Computed values

Calculations on D1a Ni4W (-1.2% [110] uniaxial strain) with DFT-r2SCAN yield a density of states within about 0.2 eV of the Fermi level of 0.884 states/eV per atom, an energy relative to the unstrained cell of 1.272 meV/atom and a uniaxial stress, positive in tension of -2.845 GPa.

With TASK, we obtain for Pt2S3Se (Pm) a theoretical smallest direct gap of 1.088 eV.

With r²SCAN+D3(BJ)-ATM, we obtain for AgGaSe2 (P-4m2) a volume of 24.5 Å³ per atom. As measured, AgGaSe2 (I-42d) has a volume of 24.26 Å³/atom (diffraction).

With DFT-r2SCAN, we obtain for Co2NiGeSi2 (P4mm) a net moment of 0.29 μB per atom.

With DFT-PBEsol, we obtain for TiHfGe2C4 (P3m1) (remark: doubtful) a mean electronic relative permittivity of 13.00 and a long-wavelength refractive index (mean over directions) of 3.606.

Calculations on CdGaSbTe (R3m) with DFT-PBEsol (remark: without LO-TO splitting) yield a top optical phonon of 206 cm⁻¹.

With HISS, we obtain for GaHfGe (Imma) a volume of 17.5 Å³ per atom.

With PBEsol+DMFT, we obtain for CoGdSi (P4/nmm) a largest lasting moment of a d shell in the paramagnet of 0.229 μB, a largest instantaneous moment of a d shell of 1.397 μB and a mass enhancement of the quasiparticles of 1.251.

With HSE06+D3(BJ), we obtain for HfTe2 (P63mc) (at p = 4.5 GPa) a density of states within about 0.2 eV of the Fermi level of 0.263 states/eV per atom.

Calculations on K2Te (Cmcm) with DFT-r2SCAN yield a lowest optical phonon at the zone centre (negative if imaginary) of -62.89 cm⁻¹.

Calculations on NiCu3Mo2Ti6 (I4mm) with DFT (LDA) (remark: doubtful: it includes the strain energy of another functional's geometry) yield an energy of formation of -0.13 eV per atom.

Calculations on BaMnPF (P4/nmm) with WC yield a density of states within about 0.2 eV of the Fermi level of 0.639 states/eV per atom, a spin polarisation near the Fermi level of -72.33 % and a largest spin moment on one atom of 1.501 μB.